Computed values

Co₂La₂Mg [Cmmm], +1.2% uniaxial strain along [001]
functional: BEEF-vdW
calculated band gap: 0.00 eV

NbGaSr₂O₆ [I4/m]
functional: DD-r²SCANH
calculated band gap: 5.77 eV
expt.: band gap 3.8 eV (powder, diffuse reflectance)

Sn₆H₁₈F₂N₂Pd [C2/m]
functional: r²SCANh
calculated band gap: 3.50 eV

CrVB₄ [Pmma], on the lattice of VWB4
functional: HSE12s
calculated band gap: 0.00 eV

ZnMgO₂ [P3m1]
functional: DFT (LDA)
calculated band gap: 1.71 eV
expt.: Mg0.5Zn0.5O (alloy): band gap 4.5 eV (film)

H2Zn2O3 [P-3m1]
functional: MS-B86bl
calculated band gap: 1.83 eV

RhPd₃La₄ [Cm], Cm order
functional: mBEEF
calculated band gap: 0.00 eV

Li₃CsS₂ [P4̄m2]
functional: DFT-HSE06
calculated band gap: 2.77 eV

ZrLiCsF₆ [P312], +1.5% biaxial strain in the (0001) plane
functional: revTPSS
calculated band gap: 7.22 eV

K2NiF4-type SnBa₂O₄
functional: GLLB-SC
calculated band gap: 5.29 eV

Zn₅MnZrHf₅ [Imm2]
functional: DFT-r2SCAN
calculated band gap: 0.00 eV

InAuAs2 [C2/m]
functional: optB88-vdW
calculated band gap: 0.00 eV

Zr₃HfS₈ [C2/m]
functional: HSE06@PBE
calculated band gap: 1.86 eV

Sr2Co2In [Immm], no spin
functional: DFT-HSE06
calculated band gap: 0.00 eV

Y₂O₂Te [I4/mmm], on the lattice of U2O2Te
functional: HISS
calculated band gap: 1.93 eV

Mn₂YLaCSi₂ [Cm]
functional: HSE12
calculated band gap: 0.00 eV

IrCsF₆ [R3̄m]
functional: DFT-r2SCAN
calculated band gap: 0.33 eV

SiSe [Cmc2₁]
functional: rev-vdW-DF2
calculated band gap: 0.69 eV

C₆H₅FN₂ [P1̄], at 4.5 GPa
functional: rVV10
remark: doubtful: this method may have relaxed the cell to another structure than the given one
calculated band gap: 3.05 eV

Sn₃S₃Se₂Te [P3m1]
functional: HSE06+D3(BJ)
calculated band gap: 0.00 eV

SnZnCu₂SSe₃ [P1], -1.5% uniaxial strain along [001], other dimensions held
functional: DFT-r2SCAN
calculated band gap: 0.23 eV
expt.: Cu2ZnSn(S0.25Se0.75)4 (alloy, kesterite, I-4): optical gap 1.1 eV (film, solar cell absorber, S/(S+Se) ratio by EDS, external quantum efficiency)

Hf3Nb [Cmcm]
functional: MS-B86bl
calculated band gap: 0.00 eV
expt.: Hf0.75Nb0.25 (alloy): band gap 0 eV (a metal, no gap)

PtSnSr₂O₆ [Fm3̄m]
functional: WC
calculated band gap: 0.00 eV

Na4AlGa3O8 [P1]
functional: DFT-HSE06
calculated band gap: 4.92 eV

SiBr₄ [I4̄3m], at 0.5 GPa
functional: DFT (LDA)
calculated band gap: 3.92 eV

CuRhNi2Al2 [Amm2]
functional: DFT-HSE06
calculated band gap: 0.00 eV

SnTiSe₄ [Imm2]
functional: DFT-HSE06
calculated band gap: 0.74 eV

AuFeY₂ [P4/mmm], +1.5% biaxial strain in the (001) plane, other dimensions held
functional: DFT-HSE06
calculated band gap: 0.00 eV

Mo₅VTiTa [I4mm]
functional: optPBE-vdW
calculated band gap: 0.00 eV

InLi₂BS₄ [Aem2]
functional: r²SCAN0
calculated band gap: 4.28 eV

C4H3F2N [Pbca], at 3 GPa
functional: DFT (LDA)
calculated band gap: 2.97 eV

Ca7In3O2 [Cmmm], at 1.5 GPa
functional: SCAN+rVV10
calculated band gap: 0.00 eV